Within LDA, rhombohedral InB3N3P in R3m, #160 is found to have a V/N of 9 A^3/atom.

Within PBEsol, trigonal ScZrN in P3m1, #156 is found to have a V/N of 16 A^3/atom.

LaThSe4Cl4 in C2 was studied in r2SCAN+D3(BJ), where its V/N equals 29 A^3/atom.

orthorhombic FeAl in Imma, #74 (under an applied pressure of 4 GPa) was studied in PET-OMat-S (machine-learned potential), where its wavenumber of the lowest-lying optical phonon at the Brillouin zone centre (negative if imaginary) equals 160.6 cm-1.

Within r2SCAN, monoclinic Li2YScS4 in P2/m, #10 is found to have a direction-averaged hole mass mh (harmonic mean) of 0.788 m₀ and a maximum zone-centre phonon frequency ω_max of the modelled cell of 342.1 cm-1.

tetragonal HfPd3Zn2 in P4/mmm, #123 was studied in HSE06 (remark: doubtful: it includes the strain energy of another functional's geometry), where its E_form equals -0.7 eV/atom.

Within HSE06, ScLiZnAl in F-43m is found to have a V/N of 16 A^3/atom.

cubic MgAg2In in Fm-3m, #225 was studied in TM, where its density of states within about 0.2 eV of the Fermi energy equals 0.206 states/eV per atom and its mean Fermi speed equals 13.90 10⁵ m/s.

orthorhombic Pb3SeTe2 in Immm, #71 was studied in r2SCAN, where its V/N equals 33 A^3/atom.

Within PBEsol, monoclinic LuVO4 in P2/c, #13 (remark: without LO-TO splitting) is found to have a highest Γ-point phonon frequency of 835 cm-1. Measurements on LuVO4 (I41/amd) find a highest zone-centre phonon of 899 cm⁻¹ (Raman).

Within vdW-DF-cx, rhombohedral PbIrF6 in R-3, #148 is found to have a magnetic moment per atom of 0.1 Bohr magnetons per atom.

rhombohedral Hf2GaC in R-3m, #166 (uniaxially strained by +0.75% along [11-20]) was studied in HSE06, where its V/N equals 16 A^3/atom.